## FeIr6Ti [#187]
r2SCAN meta-GGA results
remark: not the ground state
net magnetic moment: 0.3 μB/atom

## AlCuMnPt [#216], spins up-up-down-down
r2SCAN meta-GGA results
net magnetic moment: 0.0 μB/atom

## Co4NNi4 [#139]
rev-vdW-DF2 results
net magnetic moment: 0.8 μB/atom

## Co2Cu3Ni2 [#44], at 4 GPa
HISS results
net magnetic moment: 0.8 μB/atom

## Co2Pt5Zr [#139]
r2SCAN meta-GGA results
net magnetic moment: 0.6 μB/atom

## Al2Co3Cu3 [#38], -0.75% biaxial strain in the (001) plane
DFT (PBEsol) results
remark: doubtful
net magnetic moment: 0.3 μB/atom

## C6H18Cr2N12 [#148]
r2SCAN+rVV10 results
net magnetic moment: 0.2 μB/atom

## Al2GaMn [#194], spins parallel
WC results
net magnetic moment: 0.3 μB/atom

## Co2Fe7 [#164]
SOGGA11 results
net magnetic moment: 2.4 μB/atom

## NbMn2Ga [Fm-3m], spins alternating (111) planes
AM05 results
net magnetic moment: 0.0 μB/atom

## CrLa2MgO6 [#148]
LDA+U results
net magnetic moment: 0.2 μB/atom

## NiO6Sr2Ta [#225], spins alternating (111) planes
DFT (PBEsol) results
net magnetic moment: 0.0 μB/atom

## langasite Ba3Fe3O14Si2Ta, spins parallel
r2SCAN meta-GGA results
net magnetic moment: 0.7 μB/atom

## Co4Ga3Ge [#166], on the lattice of Co4Ga3Sn
DFT (PBEsol) results
net magnetic moment: 0.2 μB/atom

## B2CoO6Sr2 [#12]
OFR2 results
net magnetic moment: 0.3 μB/atom

## HfMn2O8W [#65]
r2SCAN meta-GGA results
net magnetic moment: 0.7 μB/atom

## Mn4P3 [#12], at 12 GPa
r2SCAN meta-GGA results
net magnetic moment: 1.3 μB/atom

## chromium(III) phosphate [#63], at 15 GPa
DFT (PBEsol) results
net magnetic moment: 0.5 μB/atom

## BaO6RuSb [#149]
DFT-LDA results
net magnetic moment: 0.3 μB/atom

## Bi2FeAlO6 [P4/mmm]
MS0 results
net magnetic moment: 0.1 μB/atom

## H4CuO2Cl2 [Pmna], at 5 GPa
PBEsol0 results
net magnetic moment: 0.1 μB/atom

## AsMnNaO4 [#82]
MVS results
net magnetic moment: 0.7 μB/atom

## Ag2EuSi2 [#139], +1.6% biaxial strain in the (110) plane, other dimensions held
DFT (PBEsol) results
net magnetic moment: 1.3 μB/atom

## LiMnPd2 [#225]
PBEsol+SOC results
net magnetic moment: 1.1 μB/atom

## CuFeNi6 [#123]
HSE06 hybrid DFT results
net magnetic moment: 1.0 μB/atom

## Co2MnPdRu2 [#99], on the lattice of MnFe2PdCo2
DFT (PBEsol) results
net magnetic moment: 1.0 μB/atom

## NpCl3 [P63/m], +1.5% uniaxial strain along [0001]
DFT (PBEsol) results
net magnetic moment: 1.0 μB/atom

## UIrGa5 [P4/mmm]
DFT-LDA results
net magnetic moment: 0.0 μB/atom

## Fe7Pt [#139]
HSE12s results
net magnetic moment: 2.7 μB/atom

## Ag3CoSr4 [#166]
r2SCAN meta-GGA results
remark: not the ground state
net magnetic moment: 0.2 μB/atom

## Co3Mo4Rh8Ru [#8]
DFT (PBEsol) results
net magnetic moment: 0.1 μB/atom

## CoGeMn [#107]
WC results
net magnetic moment: 1.0 μB/atom
expt.: CoGeMn (Pnma): saturation moment per atom = 1.29 μB (polycrystal, 2 K, magnetometry to 7 T)